We ran r²SCAN on ordered Mg0.5Cd0.5Sc4Zr [I4/mmm] (+0.8% biaxial strain in the (110) plane) and found that its near-Fermi-level density of states (DOS, window half-width ≈ 0.4 eV) is 1.339 states/eV per atom, its elastic strain energy is 1.280 meV atom⁻¹ and its direction-averaged in-plane stress σ_ip (positive for tension) is 1.020 GPa.
We ran r²SCAN on Ba2SrCu3O6 [C2/m] (+0.8% biaxial strain in the (100) plane) (remark: doubtful: the average over energy may be far from the value at the Fermi level itself, and can even change the other way) and found that its near-Fermi-level density of states (DOS, window half-width ≈ 0.4 eV) is 0.203 states/eV per atom.
We ran GFN1-xTB (tight binding) on Si2GeC [P-4m2] and found that its near-Fermi-level density of states (DOS, window half-width ≈ 0.4 eV) is 0.184 states/eV per atom.
We ran MGGAC on CdPtIn [F-43m] and found that its near-Fermi-level density of states (DOS, window half-width ≈ 0.4 eV) is 0.408 states/eV per atom.
We ran r²SCAN+rVV10 on MnGa4 [Im-3m] and found that its near-Fermi-level density of states (DOS, window half-width ≈ 0.4 eV) is 0.242 states/eV per atom and its maximum atom-resolved spin moment is 1.926 μB. When it is measured, the ordered moment is 0.8 μB (for Mn, at 1.5 K, by neutron powder diffraction, on a polycrystal).
When ScCoIr2B2 [Cccm] (+1% biaxial strain in the (010) plane) is calculated with GGA-PBEsol, the near-Fermi-level density of states (DOS, window half-width ≈ 0.4 eV) is 0.463 states/eV per atom, the elastic strain energy is 3.479 meV atom⁻¹ and the direction-averaged in-plane stress σ_ip (positive for tension) is 4.624 GPa.
We ran PBEsol+SOC on YNi4Sn [Cmmm] and found that its near-Fermi-level density of states (DOS, window half-width ≈ 0.4 eV) is 0.820 states/eV per atom.
When Mg6La4CuAg [Fmm2] is calculated with rSCAN, the near-Fermi-level density of states (DOS, window half-width ≈ 0.4 eV) is 0.792 states/eV per atom.
We ran HSEsol on ThCr2Si2-type GdIr2Si2 (+1% biaxial strain in the (001) plane) and found that its near-Fermi-level density of states (DOS, window half-width ≈ 0.4 eV) is 0.245 states/eV per atom, its maximum atom-resolved spin moment is 7.136 μB, its elastic strain energy is 4.412 meV atom⁻¹ and its direction-averaged in-plane stress σ_ip (positive for tension) is 4.296 GPa.
We ran HSE12s on CoPdSi [P4/nmm] and found that its near-Fermi-level density of states (DOS, window half-width ≈ 0.4 eV) is 0.363 states/eV per atom.
We ran LDA on Ti4Zr4Bi3Sb [Amm2] and found that its near-Fermi-level density of states (DOS, window half-width ≈ 0.4 eV) is 1.084 states/eV per atom.
When NbCo2 [Fd-3m] is calculated with LDA, the near-Fermi-level density of states (DOS, window half-width ≈ 0.4 eV) is 1.526 states/eV per atom.
When Ti2Cr2CN [Imma] is calculated with SCAN+rVV10, the near-Fermi-level density of states (DOS, window half-width ≈ 0.4 eV) is 0.442 states/eV per atom and the ΔE_mix vs. P4/nmm TiCrN and P4/nmm TiCrC is -7.878 meV atom⁻¹.
When Hf3Sc3Ru4Ga2 [I4/mmm] is calculated with optB88-vdW, the near-Fermi-level density of states (DOS, window half-width ≈ 0.4 eV) is 0.346 states/eV per atom.
We ran r²SCAN on LaAgMg4In [P4/mmm] and found that its near-Fermi-level density of states (DOS, window half-width ≈ 0.4 eV) is 0.479 states/eV per atom and its highest Γ-point phonon frequency of the simulation cell is 242.1 cm^-1.
When Ga6N3PAs2 [P31m] is calculated with r²SCAN, the near-Fermi-level density of states (DOS, window half-width ≈ 0.4 eV) is 0.087 states/eV per atom.
We ran GGA-PBEsol on Hf7ZrAl4 [Cm] and found that its near-Fermi-level density of states (DOS, window half-width ≈ 0.4 eV) is 0.732 states/eV per atom, its polycrystalline shear modulus in the Voigt-Reuss-Hill approximation is 67.71 GPa, its isotropic Young's modulus in the Voigt–Reuss–Hill (VRH) scheme is 168.9 GPa, its highest Γ-point phonon frequency of the simulation cell is 327.9 cm^-1, its ΔE_mix vs. P-62m Zr2Al and P-62m Hf2Al is 2.896 meV atom⁻¹ and its Voigt-Reuss-Hill Poisson ratio ν_VRH is 0.247.
We ran r²SCAN+rVV10 on ordered Hf0.25Zr0.75C [Pm-3m] and found that its near-Fermi-level density of states (DOS, window half-width ≈ 0.4 eV) is 0.131 states/eV per atom.
When ordered Hf0.75Zr0.25Ge [Cm] is calculated with LAK, the near-Fermi-level density of states (DOS, window half-width ≈ 0.4 eV) is 0.332 states/eV per atom.
When Cd3Ga3Bi3SeS2 [Cm] is calculated with rVV10, the near-Fermi-level density of states (DOS, window half-width ≈ 0.4 eV) is 0.070 states/eV per atom.
When NiPd2O4 [Cmmm] is calculated with GGA-PBEsol, the near-Fermi-level density of states (DOS, window half-width ≈ 0.4 eV) is 0.613 states/eV per atom and the highest Γ-point phonon frequency of the simulation cell is 558.8 cm^-1.
When Mg2CuAgAl2 [C2/m] is calculated with r²SCAN, the near-Fermi-level density of states (DOS, window half-width ≈ 0.4 eV) is 0.242 states/eV per atom, the highest Γ-point phonon frequency of the simulation cell is 425.9 cm^-1 and the ΔE_mix vs. Imma MgCuAl and Imma MgAgAl is 9.668 meV atom⁻¹.
When TiO [P-62m] is calculated with LDA, the near-Fermi-level density of states (DOS, window half-width ≈ 0.4 eV) is 0.317 states/eV per atom.
When Zr2CO [P4mm] (on the lattice of Zr2CN) is calculated with vdW-DF2, the near-Fermi-level density of states (DOS, window half-width ≈ 0.4 eV) is 0.353 states/eV per atom.
We ran rev-vdW-DF2 on W8AlC3 [P422] and found that its near-Fermi-level density of states (DOS, window half-width ≈ 0.4 eV) is 0.518 states/eV per atom.
When 3R-niobium diselenide is calculated with r²SCAN+D3(BJ)-ATM, the near-Fermi-level density of states (DOS, window half-width ≈ 0.4 eV) is 0.716 states/eV per atom.
When Al3N2As [Cm] is calculated with GGA-PBEsol, the near-Fermi-level density of states (DOS, window half-width ≈ 0.4 eV) is 0.096 states/eV per atom, the polycrystalline shear modulus in the Voigt-Reuss-Hill approximation is 62.72 GPa, the isotropic Young's modulus in the Voigt–Reuss–Hill (VRH) scheme is 161.1 GPa, the Voigt-Reuss-Hill Poisson ratio ν_VRH is 0.284, the empirically estimated Vickers hardness is 9.471 GPa and the longitudinal sound velocity v_l (polycrystalline) is 7.524 km s⁻¹.
When PdCuP2 [P-3m1] is calculated with r²SCAN, the near-Fermi-level density of states (DOS, window half-width ≈ 0.4 eV) is 0.407 states/eV per atom and the highest Γ-point phonon frequency of the simulation cell is 311.7 cm^-1.
We ran AM05 on Hf2TaWSi2 [P-4m2] and found that its near-Fermi-level density of states (DOS, window half-width ≈ 0.4 eV) is 0.403 states/eV per atom.
We ran r²SCAN on ordered ZrAgAl0.5Ga0.5 [P-6m2] and found that its near-Fermi-level density of states (DOS, window half-width ≈ 0.4 eV) is 0.583 states/eV per atom and its highest Γ-point phonon frequency of the simulation cell is 318.1 cm^-1.
When Ta6Mn4CoPd [I4/mmm] is calculated with optB88-vdW, the near-Fermi-level density of states (DOS, window half-width ≈ 0.4 eV) is 0.767 states/eV per atom, the spin polarization P close to the Fermi level is 3.05 % and the maximum atom-resolved spin moment is 1.204 μB.
We ran r²SCAN+D3(BJ)+SOC on TaW5 [P-1] and found that its near-Fermi-level density of states (DOS, window half-width ≈ 0.4 eV) is 0.335 states/eV per atom.